Computed values

crystal	space group	system	measured	method	mean atomic volume [Å3/atom]
NiLiC2O6	R-3, No. 148	-	-	DFT-PBEsol	8.7
W5Ti2	C2/m, No. 12	-	-	DFT-PBEsol	15.6
Sr2CaGa2As4	C2/m	-3.6% biaxial strain in the (001) plane	-	DFT-PBEsol	23.5
BiMg2PO6	Cmcm, No. 63	-	BiMg2PO6 (Pnma): volume = 12.25 Å³/atom (diffraction)	MACE-MPA-0 (machine-learned potential)	12.8
BiGaIr2Nb2	I-42d, No. 122	-	-	DFT-r2SCAN	19.6
Ru7Co	Fm-3m	+1.6% biaxial strain in the (001) plane	-	PET-OMat-S (machine-learned potential)	13.7
ordered Sn0.75Si0.25SSe	P2/m, No. 10	(100) in-plane biaxial strain of +0.75%	-	r²SCAN+D3(BJ)	23.9
Ga2In5PSb6	R3m, No. 160	-	-	vdW-DF2	36.4
Al2InNi4Y	R-3m, No. 166	-	-	vdW-DF2	17.3
Ga3AlN2P2	Pm	-	-	DFT-r2SCAN	15.3
Sn3Cl2Br4	P-3m1, No. 164	-	-	DFT (LDA)	30.2
face-centered cubic nickel	-	-	volume = 10.94 Å³/atom (diffraction)	DFT-r2SCAN	10.5